{"formula": "tetragonal Nd2Mn3CuGe4", "sg": "P-4m2, no. 115", "xc": "r2SCAN meta-GGA", "shear modulus [GPa]": 57, "Young's modulus [GPa]": 140}
{"formula": "orthorhombic Ca3Pd4Si4", "sg": "Immm, no. 71", "xc": "r2SCAN meta-GGA", "shear modulus [GPa]": 39, "Young's modulus [GPa]": 103}
{"formula": "tetragonal TaCo2B2", "sg": "I4/mmm, no. 139", "xc": "r2SCAN meta-GGA", "shear modulus [GPa]": 202, "Young's modulus [GPa]": 499}
{"formula": "tetragonal Mg2CdZnO4", "sg": "I-42m, no. 121", "xc": "r2SCAN+rVV10", "shear modulus [GPa]": 36, "Young's modulus [GPa]": 99}
{"formula": "orthorhombic Cs3BaEu4Mo8O32", "sg": "F222, no. 22", "xc": "r2SCAN meta-GGA", "shear modulus [GPa]": 19, "Young's modulus [GPa]": 50}
{"formula": "orthorhombic CaCuIn4", "sg": "Cmcm, no. 63", "xc": "r2SCAN meta-GGA", "shear modulus [GPa]": 26, "Young's modulus [GPa]": 68}
{"formula": "tetragonal Sr3Ga2O6", "sg": "I4/mmm, no. 139", "xc": "r2SCAN meta-GGA", "shear modulus [GPa]": 61, "Young's modulus [GPa]": 158}
{"formula": "zinc-blende GeSi", "sg": "F-43m", "xc": "r2SCAN meta-GGA", "shear modulus [GPa]": 64, "Young's modulus [GPa]": 153}
{"formula": "Ga2Se3", "sg": "P-3m1", "experiment": "Ga2Se3 (F-43m): Young's modulus 60.5 GPa (Berkovich nanoindentation)", "xc": "r2SCAN+rVV10", "shear modulus [GPa]": 18, "Young's modulus [GPa]": 46}
{"formula": "Mg2CdZnSe4", "sg": "I-42m", "xc": "r2SCAN meta-GGA", "shear modulus [GPa]": 19, "Young's modulus [GPa]": 52}
{"formula": "cubic Gd2OsAg", "sg": "Fm-3m, no. 225", "xc": "r2SCAN meta-GGA", "shear modulus [GPa]": 34, "Young's modulus [GPa]": 91}
{"formula": "1T-CrTe2", "sg": "P-3m1", "xc": "r2SCAN+D3", "shear modulus [GPa]": 17, "Young's modulus [GPa]": 44}
{"formula": "Zr2TcRu", "sg": "Fm-3m", "xc": "r2SCAN meta-GGA", "shear modulus [GPa]": 87, "Young's modulus [GPa]": 227}
{"formula": "orthorhombic BaBi4O9", "sg": "Cmc21, no. 36", "xc": "r2SCAN meta-GGA", "shear modulus [GPa]": 44, "Young's modulus [GPa]": 104}
{"formula": "hexagonal DyZn5", "sg": "P6/mmm, no. 191", "xc": "r2SCAN+rVV10", "shear modulus [GPa]": 61, "Young's modulus [GPa]": 151}
{"formula": "tetragonal Mg5AgGa2", "sg": "I4/mcm, no. 140", "xc": "r2SCAN meta-GGA", "shear modulus [GPa]": 10, "Young's modulus [GPa]": 29}
{"formula": "monoclinic In4Sb2S9", "sg": "P21/m, no. 11", "xc": "r2SCAN+rVV10", "shear modulus [GPa]": 20, "Young's modulus [GPa]": 49}
{"formula": "WIr2Zn", "sg": "Pmm2", "xc": "r2SCAN meta-GGA", "shear modulus [GPa]": 81, "Young's modulus [GPa]": 221}
{"formula": "θ-Ni2Si", "sg": "P63/mmc", "experiment": "Ni2Si (Pnma): Young's modulus 160.88 GPa", "xc": "r2SCAN meta-GGA", "shear modulus [GPa]": 68, "Young's modulus [GPa]": 186}
{"formula": "orthorhombic SrPrCuSe3", "sg": "Pnma, no. 62", "xc": "r2SCAN+rVV10", "shear modulus [GPa]": 28, "Young's modulus [GPa]": 71}
{"formula": "monoclinic YBiO4", "sg": "P2/c, no. 13", "xc": "r2SCAN meta-GGA", "shear modulus [GPa]": 42, "Young's modulus [GPa]": 115}
{"formula": "tetragonal ThAsTe", "sg": "P4/nmm, no. 129", "xc": "r2SCAN meta-GGA", "shear modulus [GPa]": 37, "Young's modulus [GPa]": 95}
{"formula": "defect chalcopyrite CdAl2Te4", "xc": "r2SCAN meta-GGA", "shear modulus [GPa]": 18, "Young's modulus [GPa]": 44}
{"formula": "orthorhombic Zr3AlO", "sg": "Cmcm, no. 63", "xc": "r2SCAN+rVV10", "shear modulus [GPa]": 84, "Young's modulus [GPa]": 212}